First-principles data

orthorhombic PbGe2Si5 in Pmm2, #25, at a pressure of 2 GPa by r²SCAN (remark: doubtful: the k-mesh, or the interpolation on it, may be too coarse) => refractive index at 589 nm 4.699
MgBeMn4Se6 in P3m1 by SCAN+rVV10 => theoretical band-gap energy 0.75 eV
cubic LiRu2Nb in Fm-3m, #225 by LDA => mean atomic volume 13.4 Å^3/atom
tetragonal Ag2Co4NbTi in P-4m2, #115 by MACE-MPA-0 (machine-learned potential) => mean atomic volume 13.7 Å^3/atom
orthorhombic GaInS2Se in Cmc2_1, #36 by r2SCAN+D3(BJ) => directionally averaged hole effective mass (harmonic mean) 0.825 m0, median photon energy hν for optical transitions 5.840 eV
trigonal In2ZrHf3C2 in P-3m1, #164, P-3m1 atomic arrangement with 17% mixed pairs by r²SCAN => ρ 10.30 g/cm3, nearest-neighbor distance averaged over all atoms 2.486 angstrom, unit-cell edge length a 3.322 angstrom, unit cell dimension c 29.70 angstrom
orthorhombic Al2AgAu6 in Fmmm, #69 by HSE => formation enthalpy -0.22 eV per atom
tetragonal RuCoCaGe2 in I-4m2, #119, +1.6% uniaxial strain parallel to [001] by SCAN+rVV10 => electronic DOS in a window of about ±0.2 eV centered on the Fermi energy 0.572 states/eV per atom
tetragonal Pb3ZnPt4Y2 in P-4m2, #115 by GGA-PBEsol => mean atomic volume 21.2 Å^3/atom
FeTe in I4/m by r²SCAN => electronic DOS in a window of about ±0.2 eV centered on the Fermi energy 0.526 states/eV per atom, spin polarization ratio near the Fermi energy 20.51 %, largest on-site spin moment 3.040 μB; vs experimental value: FeTe (P4/nmm): ordered moment 2.3 μB (for Fe, approximate)
beta-InSe in P63/mmc, at 0.5 GPa by TASK => theoretical lowest direct band-gap energy E_dir 1.599 eV; vs experimental value: InSe (P63/mmc): band gap 1.34 eV (as the energy of the lowest free exciton, at 17 K, by optical absorption, on a single crystal)
HgZnSeTe in Pmn21, -0.5% uniaxial strain along [100] by r²SCAN => E_strain 0.118 meV per atom, uniaxial stress σ (positive in tension) -0.236 GPa
monoclinic InCu2BSe4 in C2, #5 by optPBE-vdW => strong-absorption onset (α = 10 μm⁻¹) 1.649 eV, optical reflectance for 589 nm light 36.99 %, refractive index at 589 nm 3.278, k at 589 nm 1.583, refractive index at 193 nm 1.967, k at 193 nm 2.007
orthorhombic Mo2W3Nb3 in Cmm2, #35, +1% uniaxial strain parallel to [100] by r²SCAN => electronic DOS in a window of about ±0.2 eV centered on the Fermi energy 0.561 states/eV per atom, E_strain 1.626 meV per atom, uniaxial stress σ (positive in tension) 3.258 GPa
cesium sodium scandium chloride double perovskite by HSE => theoretical band-gap energy 5.56 eV
monoclinic PtPdB in P2/m, #10, biaxially strained by +2.25% in the (001) plane, cell otherwise fixed by r2SCAN+SOC => electronic DOS in a window of about ±0.2 eV centered on the Fermi energy 0.286 states/eV per atom
monoclinic Pt2SnHfS8 in C2/m, #12 by r2SCAN+rVV10 => formation enthalpy -0.83 eV per atom
orthorhombic Co6TiTa in Pmm2, #25, biaxial ε∥ = -1%, (001) plane by EAM (force field) => mean atomic volume 12.3 Å^3/atom
MnFePtNi5 in Amm2 by optB88-vdW+SOC => electronic DOS in a window of about ±0.2 eV centered on the Fermi energy 0.764 states/eV per atom, largest on-site spin moment 3.330 μB, maximum on-site orbital magnetic moment (absolute value) 0.061 μB
monoclinic BiAg3Se4 in C2/m, #12 by PET-OMAD-S (machine-learned potential) (remark: without LO-TO splitting) => highest phonon wavenumber at q = 0 (without LO–TO splitting) 195 cm⁻¹
monoclinic NiPd2CoSi4 in Pm, #6 by r²SCAN => formation enthalpy -0.46 eV per atom
monoclinic Pb3Rb2Te5 in C2/m, #12, using the Rb2Ge3Te5 cell parameters by HISS => theoretical band-gap energy 0.54 eV
cubic W5Nb3 in Im-3m, #229 by PET-OMat-S (machine-learned potential) (remark: without LO-TO splitting) => highest phonon wavenumber at q = 0 (without LO–TO splitting) 258 cm⁻¹
tetragonal Ga2AsBi in I-42d, #122, at a pressure of 1.5 GPa by GGA-PBEsol => mean atomic volume 26.1 Å^3/atom
tetragonal SnMgLi2S4 in I-4, #82 by GGA-PBEsol => directionally averaged hole effective mass (harmonic mean) 0.710 m0
Ti3Ag3Pt2 in R-3m by r²SCAN => mean atomic volume 16.3 Å^3/atom
Pt5CuP in P4/mmm, +2.4% uniaxial strain along [100] by BEEF-vdW => electronic DOS in a window of about ±0.2 eV centered on the Fermi energy 0.822 states/eV per atom, E_strain 3.129 meV per atom, uniaxial stress σ (positive in tension) 2.831 GPa
Ba4Ta2O9 in P63/m by optPBE-vdW => theoretical band-gap energy 4.09 eV
PbCO3 in Pmmn by r2SCANh => theoretical lowest direct band-gap energy E_dir 5.068 eV, median photon energy hν for optical transitions 8.569 eV; vs experimental value: PbCO3 (Pnma): band gap 4.4 eV
cubic BiSnAu in F-43m, #216 by BEEF-vdW => electronic DOS in a window of about ±0.2 eV centered on the Fermi energy 0.447 states/eV per atom, average Fermi velocity 6.965 10⁵ m/s, total energy with respect to the I4mm structure -27.04 meV per atom
tetragonal Mn5WTi4 in P4/mmm, #123 by PET-OMat-S (machine-learned potential) => lowest zone-center optical phonon frequency (negative if imaginary) 54.16 cm⁻¹
monoclinic AlGaBP3 in Cm, #8, using the GaAlBAs3 cell parameters by SCAN (remark: doubtful) => effective mass of electrons 0.31 m0